formula, symmetry, functional, result, experimental value
monoclinic HgAg2SiTe3Se, "Cm, #8", HSE06 hybrid DFT, calculated least direct gap 0.93 eV; calculated band gap with spin-orbit coupling 0.80 eV, -
MnIn4ON4, Cmc21, HSE06 hybrid DFT, calculated least direct gap 0.73 eV, -
trigonal indium tungsten selenide (In3W4Se11), "P321, #150", HSE06 hybrid DFT, calculated least direct gap 1.59 eV; calculated band gap with spin-orbit coupling 1.44 eV, -
monoclinic SrRaSi2N4, "P21/c, #14", HSE06 hybrid DFT, calculated least direct gap 3.74 eV, -
orthorhombic MgSb2S4, "Pnma, #62", HSE06 hybrid DFT, calculated least direct gap 1.96 eV; density 4.01 g/cm³; energy above competing phases 31 meV/atom, -
hexagonal BaGa12O19 (barium hexagallate), "P63mc, #186", HSE06 hybrid DFT, calculated least direct gap 4.14 eV; calculated band gap with spin-orbit coupling 4.10 eV; density 6.31 g/cm³; energy above competing phases 11 meV/atom, -
orthorhombic BaCu2SnS4 (copper barium tin sulfide), "Ama2, #40", HSE06 hybrid DFT, calculated least direct gap 2.11 eV; calculated band gap with spin-orbit coupling 2.08 eV; density 4.48 g/cm³; energy above competing phases -42 meV/atom, "BaCu2SnS4 (trigonal, P31): band gap 1.96 eV, band gap 1.88 eV, density 4.582 g/cm³ (X-ray density from lattice parameters)"
NaSi6N4, Cc, HSE06 hybrid DFT, calculated least direct gap 2.37 eV, -
Sr4Zr3Ti3O16, C2, HSE06 hybrid DFT, calculated least direct gap 4.15 eV; calculated band gap with spin-orbit coupling 3.71 eV, -
cubic Zn3V2O8 (zinc orthovanadate), "P4332, #212", HSE06 hybrid DFT, calculated least direct gap 4.34 eV, "Zn3V2O8 (Cmce): band gap 2.96 eV (powder, UV-vis absorption edge with integrating sphere)"
monoclinic GaInK2SeS3, "C2/c, #15", HSE06 hybrid DFT, calculated least direct gap 2.99 eV; calculated band gap with spin-orbit coupling 2.98 eV, -
Mg2AuScO4, P-3m1, HSEsol, calculated least direct gap 3.11 eV; calculated band gap with spin-orbit coupling 2.84 eV; density 5.89 g/cm³; energy above competing phases 55 meV/atom, -